DFT results

half-Heusler TiCoSb, ε_[110] = -2%, uniaxial by r²SCAN-L → volume 16.7 A^3/atom
CsK2Au3Bi2 (R-3m) by AM05 → volume 32.2 A^3/atom
trigonal Ga7AlS8 (No. 156), ε_[11-20] = +0.5%, uniaxial by rVV10 → volume 22.4 A^3/atom
hexagonal Hf4SnPN2 (No. 187) by AM05 → volume 15.2 A^3/atom
orthorhombic Cu3Ag (No. 65) by r²SCAN+SOC → volume 13.0 A^3/atom
monoclinic LuVO4 (No. 13) by PBEsol → volume 10.8 A^3/atom; vs measured: LuVO4 (I41/amd): volume = 12.80 Å³/atom (298 K, diffraction)
tetragonal SrRhCoAs2 (No. 119) by SOGGA → volume 18.2 A^3/atom
orthorhombic ScAgAlSn (No. 47) by LAK → volume 20.3 A^3/atom
MoCo3 (Pm-3m) by PBEsol → volume 11.1 A^3/atom; vs measured: MoCo3 (P63/mmc): volume = 11.69 Å³/atom (diffraction)
orthorhombic AlNbO4 (No. 30), ε_[100] = +2.4%, uniaxial by HSE06 → volume 10.1 A^3/atom
tetragonal SrMgZn (No. 129) by PBEsol → volume 27.2 A^3/atom
trigonal Al2AsSb (No. 156), at 1.5 GPa by PET-OMAD-S (machine-learned potential) → volume 25.3 A^3/atom
tetragonal Ti3Si4 (No. 139) by r²SCAN+rVV10+SOC → volume 14.5 A^3/atom
NbAs (P4/nmm) by MS1 → volume 16.9 A^3/atom; vs measured: NbAs (I41md): volume = 17.39 Å³/atom (diffraction)
hexagonal IrCu2 (No. 189) by PBEsol → volume 12.8 A^3/atom
monoclinic Ti2SSeTe2 (No. 6) by r²SCAN+D3(BJ) → volume 23.9 A^3/atom
rhombohedral YAuO2 (No. 166) by r2SCAN → volume 16.5 A^3/atom
hexagonal BaSbSi (No. 187) by SCAN → volume 32.0 A^3/atom
rhombohedral ZrTi3F8 (No. 160) by HSE06+D3 → volume 12.1 A^3/atom
rhombohedral Hg2Zn3SSe4 (No. 160) by r²SCAN+SOC → volume 24.5 A^3/atom
rhombohedral CdHgSeTe (No. 160), ε_biax = +3% in the (0001) plane by GAM → volume 37.0 A^3/atom
trigonal In7Zn2 (No. 162) by PBEsol → volume 23.4 A^3/atom
tetragonal BeGaAlSe4 (No. 82), ε_biax = -0.8% in the (001) plane by HSE06 → volume 22.3 A^3/atom
CsCl-type PdLi by HSE06 → volume 13.2 A^3/atom; vs measured: volume = 13.31 Å³/atom (diffraction)
monoclinic CuAgGa2O4 (No. 10) by PBEsol → volume 11.4 A^3/atom
Cr2InGaO8 (Imm2) by HSE06 → volume 10.3 A^3/atom
Sr2SnPbSi (Pm), -2.4% biaxial strain in the (010) plane by r²SCAN+SOC → volume 30.0 A^3/atom
Sr2AlNbO6 (Fm-3m) by HSE06 → volume 11.7 A^3/atom
tetragonal KCsLi2S2 (No. 99) by PET-MAD-S 1.6 (machine-learned potential) → volume 24.4 A^3/atom
orthorhombic InGa2N3 (No. 44) by PBEsol → volume 12.6 A^3/atom
anti-NiAs-type NbN, at 10 GPa by PET-OMAD-S (machine-learned potential) → volume 10.1 A^3/atom; vs measured: NbN (P63/mmc) at ambient pressure: volume = 10.55 Å³/atom (diffraction)
hexagonal TaP (No. 189) by r2SCAN → volume 17.9 A^3/atom